Simulation summary

Calculations on monoclinic Sc₂Si₂O₇ (P2₁/m) with r2SCAN+rVV10 yield a cell volume per atom of 11 A^3/atom. Experiment gives Sc2Si2O7 (C2/m) a volume of 11.47 Å³/atom (diffraction).
Calculations on hexagonal Ru₃Ir (P6₃/mmc) with r2SCAN yield a cell volume per atom of 14 A^3/atom.
With r2SCAN, we obtain for the (001) surface plane of pucherite (BiVO₄) a surface energy σ of 0.5 J m-2.
With HSE06, we obtain for monoclinic Pr₂Mo₃O₁₂ (C2/c) (remark: 4f levels left out) a computed direct band gap of 5.17 eV.
With HSE06, we obtain for GeS3 (P21/m) a computed direct band gap of 1.23 eV and a computed energy gap including spin-orbit interaction of 1.18 eV. When GeS3 (amorphous) is measured, the optical gap is 2.73 eV.
With r2SCAN+U, we obtain for tetragonal perovskite PbVO₃ a magnetic moment of 0.0 μ_B/atom.
With r2SCAN+rVV10, we obtain for orthorhombic La₃CuSn₂ (Pnma) a mass density of 6.64 g/cm^3, an energy relative to competing phases of 24 meV/atom, a cohesion energy of 4.70 eV per atom and a Fermi-level density of states of 0.42 per eV per atom.
With r2SCAN, we obtain for the (010) surface plane of orthorhombic Ti₂MoC₃ (Pnma) an energy of hydrogen adsorption with the regularized-restored SCAN (r²SCAN) functional of -0.04 eV, an adsorption energy of OH calculated with the r²SCAN functional of -0.318 eV and an E_ads(H) − E_ads(OH) (r²SCAN) of 0.28 eV.
With HSE06, we obtain for alpha-SnO (P4/nmm) a cell volume per atom of 18 A^3/atom. Experiment gives it a volume of 18.13 Å³/atom (296 K, diffraction).
With r2SCANh, we obtain for monoclinic Ba₁₅CdZr₁₂Ti₄O₄₈ (Cm) a magnetic moment of 0.0 μ_B/atom.
With r2SCAN+rVV10, we obtain for orthorhombic BaSnS₃ (Pnma) a mass density of 4.79 g/cm^3, an energy relative to competing phases of -18 meV/atom and a cohesion energy of 4.36 eV per atom. As measured, BaSnS3 (monoclinic) has a density of 4.14 g/cm³ (experimental).
Calculations on triclinic Zn₈Fe₄SbO₄(PO₄)₇ (P1) with r2SCANh yield a ΔE_f of -2.0 eV per atom.